BiSbTe3 (C2/m), free-standing 2D crystal, 2 ML; LDA; theoretical band gap: 0.40 eV
SnSiC2 (P-4m2); revPBE; theoretical band gap: 1.16 eV
PbSnSe3, sheet; GGA-PBE; theoretical band gap: 0.00 eV
MnP-type PtSi, (010) slab, t_film = 5.4 Å; r²SCAN; theoretical band gap: 0.00 eV [measured: bulk PtSi (B31, Pnma): band gap 0 eV (a metal, no gap)]
AgLiS (Cmcm), (100) slab, t_film = 4.5 Å; LDA; theoretical band gap: 2.26 eV
clinopyroxene MgGeO3 (C2/c), (001) surface, 10.2 Å film; GGA-PBE; theoretical band gap: 2.67 eV [measured: bulk MgGeO3 (Pbca): optical gap 5.68 eV (polycrystal, 295 K, diffuse reflectance)]
Bi4Se4I3Br (Pm); HSE06; theoretical band gap: 2.20 eV
GaAlSe3 (Cc), (010) slab, t_film = 10.3 Å; HSE06@PBE; theoretical band gap: 2.58 eV
Pd2PtCo3O6 (C2/m), (100) slab, t_film = 9.8 Å; r²SCAN; theoretical band gap: 0.00 eV
tetragonal TlSe (I4/mcm), (101) surface, 8.1 Å film; GGA-PBE; theoretical band gap: 0.95 eV [measured: bulk TlSe (I4/mcm): band gap 0.74 eV (298 K)]
alpha-LiAlO2, (11-20) slab, t_film = 4.2 Å; HSE06@PBE; theoretical band gap: 4.15 eV
In6Te2SSe3, free-standing 2D crystal; PBE+D3(BJ); theoretical band gap: 1.37 eV
Hf4TiN5 (I4/mmm), (110) surface, 4.5 Å film; r²SCAN; theoretical band gap: 0.00 eV
InAlN2 (P3m1), (11-20) slab, t_film = 6.6 Å; HSE06@PBE; theoretical band gap: 2.17 eV [measured: Al0.5In0.5N (alloy, wurtzite, P63mc): optical gap 2.56 eV (film, sputtered on sapphire, degenerate n-type 10^20-10^21 cm-3, Burstein-Moss shifted)]
MgV2O6 (C2/m); HSE06; theoretical band gap: 4.02 eV
PdNiSi4 (R-3m), (11-20) slab, t_film = 5.9 Å; GGA-PBE; theoretical band gap: 0.00 eV